Calculated properties

Sc2TiC3 (P-3m1, no. 164) by DFT (r2SCAN) → bulk elastic modulus 189 GPa
rock-salt LaN (Fm-3m, no. 225) by r²SCAN+rVV10 → magnetic moment 0.00 μB/atom
MgMnF4 (P2/c, no. 13) by r²SCAN+U → G 37 GPa, Young's modulus E 97 GPa
ZrGe2O6 (P42/mnm, no. 136), temperature: 300 by DFT (r2SCAN) → lattice thermal conductivity along the most conductive direction at 300 K (BTE, r2SCAN) 10.81 W/(m·K), average lattice thermal conductivity κL at 300 K without isotope scattering (Boltzmann transport equation, r2SCAN) 9.84 W/(m·K), proportion of heat-carrying phonon scattering due to four-phonon interactions in an r2SCAN BTE calculation at 300 K 4.0 %, MFP below which phonons contribute 50% of κ_lat at 300 K (r²SCAN, BTE) 14.2 nm, κph,a (300 K, r2SCAN BTE) 9.07 W/(m·K), lattice thermal conductivity along the b axis at 300 K (BTE, r2SCAN) 9.07 W/(m·K)
InTe (P63/mmc, no. 194) by DFT (r2SCAN) → volume per atom 37.6 Å^3/atom; vs lab value: InTe (Fm-3m): volume = 29.22 Å³/atom (diffraction)
RuInGa2 (P21/c, no. 14) by hybrid DFT (HSE06) → calculated electronic band gap 0.66 eV
ZnCoS2 (Pmc21, no. 26), (010) slab by DFT (r2SCAN) → IP 5.68 eV
chalcopyrite CdSiSb2 by r²SCAN+rVV10 → bulk elastic modulus 54 GPa
BeAl2S4 (Fd-3m) by DFT (r2SCAN) → G 65 GPa, Young's modulus E 160 GPa
TeSe5 (P1, no. 1), (1-10) slab by r²SCAN+rVV10 → E_surf 0.23 J/m^2
Cu2Ag6Zn3Si2 (P-43m, no. 215) by DFT (r2SCAN) → volume per atom 15.2 Å^3/atom
PbCu2O2 (C2/c), temperature: 600, bands: hse06, carriers: electrons, doping: 19 by r²SCAN's bands fitted to HSE06's (with spin-orbit coupling) → HSE06+SOC band gap of the bands used 1.57 eV